Simulation summary

- tetragonal Ti2WAl9 [No. 123]: GGA-PBEsol atomic volume 15.3 Å3/atom
- orthorhombic NbVO4 [No. 65], +1.5% strain applied along the [001] axis: HSE highest spin magnetic moment among all atomic sites 1.845 μB
- Ge8Si7C [Cm], -0.8% uniaxial strain along [001]: LDA atomic volume 19.4 Å3/atom
- orthorhombic AuNiSe2 [No. 38]: LAK atomic volume 22.8 Å3/atom
- orthorhombic SrPbZr2O6 [No. 25]: LDA (remark: doubtful) harmonic mean of the directional hole effective masses 1.826 mₑ
- monoclinic TaNbCN [No. 6], -1% (001) biaxial strain: SevenNet-l3i5 (machine-learned potential) total energy per atom referenced to zero strain 4.467 meV per atom, mean in-plane stress (negative in compression) -6.350 GPa
- HfReS2Se2, freestanding sheet: GGA-PBE (remark: doubtful) work function Φ 5.75 eV
- rhombohedral ordered Ge0.25Si0.75 [No. 160], P = 1 GPa: LDA lowest zone-centre optic mode frequency (negative when imaginary) 93.03 cm^-1
- PbSe, freestanding sheet: LDA (remark: doubtful) valence band maximum below the vacuum level 6.44 eV
- tetragonal RuNi3CuAl5 [No. 99], [100], [001] shear strain component = +2.4%: rev-vdW-DF2 computed band-gap energy 0.00 eV
- tetragonal SrZrO3 [I4/mcm]: optB86b-vdW computed band-gap energy 3.66 eV
- GeSi3O8 [Imm2]: MACE-MPA-0 (machine-learned potential) relative energy E_rel (reference: Cmmm ordering) 2.239 meV per atom
- tetragonal NaCa2LaTi4O12 [No. 111], +0.8% (100) biaxial strain: GGA-PBE lattice parameter c 7.912 Å, ρ 4.424 g/cc, average nearest-neighbor distance ⟨d_NN⟩ 2.073 Å, shortest bond length from La to its first coordination sphere 2.488 Å, maximum first-shell bond length around lanthanum 2.743 Å, perpendicular strain ε_⊥ along the (100) normal -0.586 %
- rhombohedral HfZr2NbN4 [No. 160], -0.75% strain applied along the [0001] axis: r²SCAN atomic volume 11.6 Å3/atom
- wurtzite ZnS, +1.6% strain applied along the [11-20] axis: GGA-PBEsol atomic volume 19.4 Å3/atom; vs measured: unstrained ZnS (P63mc): volume = 19.81 Å³/atom (diffraction)
- cubic Li3Sb [No. 225]: PET-OMAD-S (machine-learned potential) (remark: without LO-TO splitting) highest-frequency Γ mode without LO–TO splitting 345 cm^-1
- B2 YAu: rSCAN computed band-gap energy 0.00 eV
- C40 CrSi2 [No. 180], P = 1.5 GPa: GW (G₀W₀@PBE) computed band-gap energy 0.50 eV; vs measured: CrSi2 (C40 hexagonal, P6222) at ambient pressure: band gap = 0.35 eV (indirect)
- cubic HfIr3 [No. 221]: vdW-DF-cx elastic stiffness constant C44 226.9 GPa, Poisson's ratio (Voigt–Reuss–Hill average) 0.273, aggregate compressional wave velocity V_P 5.049 km/s, transverse wave speed c_T in a polycrystalline solid 2.821 km/s, Debye temperature derived from elastic moduli 377.1 K
- BaSrTi2O6 [P4/mmm], at 12 GPa: LDA a-axis length 3.838 Å, lattice parameter c 7.669 Å, ρ 6.123 g/cc, average nearest-neighbor distance ⟨d_NN⟩ 2.066 Å
- orthorhombic CsPbIClBr [No. 47], [010], [100] shear strain component = +3%: GGA-PBE computed lowest direct bandgap 1.603 eV
- hexagonal TiTa2CN2 [No. 187]: PET-OMat-S (machine-learned potential) E_form -1.02 eV/atom
- monoclinic KScMg2F8 [No. 8]: optB88-vdW computed lowest direct bandgap 5.178 eV
- TiNb3Li4 [Im-3m], -2% biaxial strain in the (111) plane: GGA-PBEsol a-axis length 6.139 Å, ρ 5.090 g/cc, average nearest-neighbor distance ⟨d_NN⟩ 2.637 Å, shortest bond length from Li to its first coordination sphere 2.637 Å, maximum first-shell bond length around lithium 2.721 Å, perpendicular strain ε_⊥ along the (111) normal 1.517 %
- trigonal Cs2In2Cr2O7 [No. 162]: PBE+U highest spin magnetic moment among all atomic sites 2.980 μB
- tetragonal Sn3SeTe2 [No. 139], [001], [100] shear strain component = +1.8%: GGA-PBE total energy per atom referenced to zero strain 0.547 meV per atom, shear stress τ 0.310 GPa
- FeNi3Si8 [Cmmm]: GGA-PBEsol mean density of states in a window of roughly ±0.4 eV centred on E_F 0.220 states/eV per atom
- MoZrS4, freestanding sheet, lattice fixed to that of MoReS4: GGA-PBEsol average nearest-neighbor distance ⟨d_NN⟩ 2.408 Å, separation of the outermost nuclei along the surface normal 3.401 Å, mean Zr-site bond distance (CN = 6) 2.488 Å
- monoclinic SnCSi [No. 8]: GGA-PBE mean C-site bond distance (CN = 4) 2.128 Å
- tetragonal LiBGeO4 [No. 82], [110], [001] shear strain component = +3%: MACE-MPA-0+D3(BJ) (machine-learned potential) total energy per atom referenced to zero strain 2.050 meV per atom, shear stress τ 2.158 GPa
- monoclinic ZrTi2GeO8 [No. 8], [100], [010] shear strain component = +3%: LDA computed lowest direct bandgap 2.659 eV
- monoclinic AlB4N5 [No. 8]: rev-vdW-DF2 E_form -1.16 eV/atom